Calculated properties

N$_{4}$TaTi$_{2}$W (space group P$\bar{6}$m2) / r2SCAN meta-GGA / V/N 10.1 Å³ per atom
Au$_{4}$ScTi (210) surface (space group P4/mmm) / r2SCAN meta-GGA / specific surface energy 1.56 J/m²
Mg$_{7}$O$_{8}$Zn (space group Fm$\bar{3}$m), temperature: 300 / r2SCAN meta-GGA / lattice thermal conductivity along the most conductive direction at room temperature (BTE, r2SCAN) 21.31 W m⁻¹ K⁻¹ / isotopically pure average lattice thermal conductivity at room temperature (r2SCAN, BTE) 22.65 W m⁻¹ K⁻¹ / 4ph scattering rate Γ$_{4ph}$ normalised by the total rate for heat-carrying modes at room temperature (BTE with r2SCAN force constants) 7.0 % / phonon mean free path at 50% cumulative lattice thermal conductivity at room temperature (BTE, r2SCAN) 51.1 nm / lattice thermal conductivity along the a axis at room temperature from the Boltzmann transport equation with r2SCAN 21.31 W m⁻¹ K⁻¹ / component of the lattice thermal conductivity tensor along b at room temperature (DFT-r2SCAN, BTE) 21.31 W m⁻¹ K⁻¹
C$_{2}$Mo (space group P6$_{3}$/mmc) / r2SCAN+D4 / ΔE$_{f}$ 0.80 eV/atom
palladium dioxide (PdO$_{2}$) (space group Pa$\bar{3}$), (210) face / r2SCAN+rVV10 / electron work function 6.65 eV
thallium antimony sulfide (TlSbS$_{2}$) (space group C2/c) / HSE06 hybrid DFT / calculated lowest direct bandgap 1.82 eV / calculated band gap with SOC 1.41 eV [expt.: TlSbS2 (P-1): smallest direct gap 1.69 eV (300 K, reflectivity), band gap 1.67 eV (direct)]
AsSc$_{2}$Se (space group P4/mmm), spin-orbit: if heavy / phonons alone in r2SCAN, at 300 K / phonon-limited electrical resistivity at room temperature (r2SCAN, including any spin-orbit correction) 20.26 μΩ·cm / r2SCAN electron mean free path at room temperature, including any spin-orbit correction 7.8 nm
Pt2Te13 (space group P21/m), (001) surface / r2SCAN+rVV10 / specific surface energy 0.18 J/m²
Ba$_{2}$FeNb$_{3}$O$_{12}$Rb$_{2}$ (space group R3m) / PBEsol+U, for one domain at 0 K / magnitude of the longitudinal piezoelectric coefficient d$_{33}$ along c 18.2 pC/N
As$_{4}$Ga$_{2}$SnZn (space group I$\bar{4}$2m) / r2SCAN meta-GGA / magnetization M 0.00 μB per atom
AgPo$_{2}$Tm (space group P$\bar{3}$m1) / r2SCAN+rVV10 / shear modulus of elasticity 20 GPa / Young's modulus (Y) 53 GPa
As$_{12}$CdMg$_{3}$S$_{2}$Si$_{6}$Zn$_{4}$ (space group Pmm2) / r2SCANh / magnetization M 0.00 μB per atom
thorium tetraboride (ThB$_{4}$) (space group P4/mbm), start: r²SCAN / G0W0 from r2SCAN / excited-electron lifetime at 2 eV from one-shot GW 10.7 fs / hot-electron inelastic mean free path at 2 eV calculated with G0W0 3.1 nm / hot-hole lifetime at 2 eV (G0W0) 11.5 fs / inelastic mean free path (IMFP) of 2 eV holes from G₀W₀ 3.5 nm / hot-electron inelastic mean free path at 5 eV calculated with G0W0 0.6 nm
GaGe$_{4}$IrRe$_{2}$ (space group P$\bar{4}$n2) / r2SCAN meta-GGA / bulk modulus K 194 GPa
AlRu$_{4}$Si$_{3}$ (104) surface (space group P4/mmm) / r2SCAN meta-GGA / specific surface energy 2.09 J/m²
OTiW$_{2}$ (space group P4/nmm) / r2SCAN+rVV10 / V/N 12.8 Å³ per atom
Ge$_{3}$In$_{3}$Li$_{2}$ (001) surface (space group I$\bar{4}$m2) / DFT (PBEsol) / specific surface energy 0.70 J/m²
Au4WO5 (space group I-4), temperature: 600, bands: hse06, carriers: holes, doping: 19 / strained cells' stresses (r2SCAN+U) / longitudinal elastic constant c$_{l}$ (input to AMSET) 26 GPa
mattagamite (cobalt ditelluride) / r2SCAN meta-GGA / V/N 22.4 Å³ per atom [expt.: volume 21.60 Å³/atom (diffraction)]
BaBi$_{2}$ (space group I4/mmm) / r2SCAN+rVV10 / magnetization M 0.00 μB per atom
AsBaO$_{4}$Tl (space group Pnma) / r2SCAN meta-GGA / bulk modulus K 55 GPa
AgAuAs$_2$Te$_2$ (space group P2$_1$/c), temperature: 600, bands: hse06, carriers: holes, doping: 19 / r2SCAN's bands fitted to HSE06's (with spin-orbit coupling) / input bandgap (HSE06+SOC) 0.82 eV
Be$_{5}$MgN$_{4}$ (11$\bar{2}$0) surface (space group R3m) / r2SCAN meta-GGA / VBM depth below vacuum 4.93 eV
hafnium titanate (HfTiO$_{4}$) (space group P$\bar{1}$) / r2SCANh / calculated lowest direct bandgap 4.72 eV / calculated band gap with SOC 4.60 eV / volumetric mass density 7.46 g cm⁻³ / formation energy ΔE$_{cp}$ relative to the most competing phases 16 meV/atom [expt.: HfTiO4 (Pbcn): density 7.21 g/cm³; HfTiO4 (orthorhombic, Pbcn): optical gap 3.42 eV (film, annealed, indirect allowed transition, XPS Hf:Ti 0.38:0.62, optical absorption)]
N$_{2}$Na$_{3}$NbO$_{6}$Sc$_{4}$ (space group R$\bar{3}$m) / r2SCAN+rVV10, for the best-conducting or the mean polarisation / lowest plasmon energy for the electric field along the most conductive direction or averaged over directions 1.67 eV
gadolinium pyrosilicate (Gd$_{2}$Si$_{2}$O$_{7}$) (space group C2/m) / r2SCAN meta-GGA / largest atom-resolved magnetic moment 6.86 μ_B / saturation magnetization 0.00 T / FM stabilisation energy against the most favourable competing order -3 meV per magnetic atom
As$_{4}$Ta (100) surface (space group C2/c) / r2SCAN+rVV10 / electron work function 4.86 eV
Al$_{3}$CaCuZn (space group P$\bar{6}$m2) / r2SCAN meta-GGA / bulk modulus K 79 GPa
Lu$_{3}$NaO$_{12}$Rb$_{4}$Ta$_{2}$ (space group P2$_{1}$2$_{1}$2) / r2SCANh (remark: without LO-TO splitting) / highest-frequency Γ mode without LO–TO splitting 720 cm-1
zirconium diselenide (ZrSe$_{2}$) (space group R$\bar{3}$m) / r2SCAN+rVV10 / magnetization M 0.00 μB per atom
PtPa3SnN4 (space group P4/mmm) / the learned potential PET-MAD, at its own relaxed structure and not DFT's / mean atomic volume of the MLFF-optimized structure 17.62 Å³ per atom / E$_{f}$ (MLIP energies, MLIP-relaxed geometries) -1.705 eV/atom / ML-potential decomposition energy (negative if stable, all structures relaxed with the same potential) 174 meV/atom
Bi$_{2}$SnTe$_{4}$ (space group R$\bar{3}$m) / HSE06+D3 / ΔE$_{f}$ -0.27 eV/atom [expt.: formation enthalpy -170.5 kJ/mol, or -0.2524 eV/atom (298 K, EMF)]